DFT results

DFT-PBEsol gives NaLiMgTe2 (P3m1, trigonal) a ΔHf of -0.94 eV/atom.
DFT (LDA) predicts that ordered SrSn2Te0.5S2.5 (C2, monoclinic) has a ΔHf of -1.12 eV/atom.
SCAN+rVV10 gives MgY2ScP (P4/mmm, tetragonal) a ΔHf of -0.62 eV/atom.
r2SCAN+D3(BJ) predicts that LaAt3 (Cmcm, orthorhombic) has a ΔHf of -1.81 eV/atom.
DFT-PBEsol predicts that Ag2Au2SnPbO4 (C2) has a ΔHf of -0.54 eV/atom.
LAK gives lanthanum copper oxytelluride (LaCuOTe) (P4/nmm, tetragonal) (remark: doubtful: it includes the strain energy of another functional's geometry) a ΔHf of -2.10 eV/atom.
MS1 gives Hf2Rh (P-3m1, trigonal) a ΔHf of -0.47 eV/atom. In experiments on Hf2Rh (Fd-3m), the formation enthalpy is -201 kJ/mol (give or take 0.016).
vdW-DF-cx predicts that Mg6TeS5 (Pm) has a ΔHf of -1.42 eV/atom.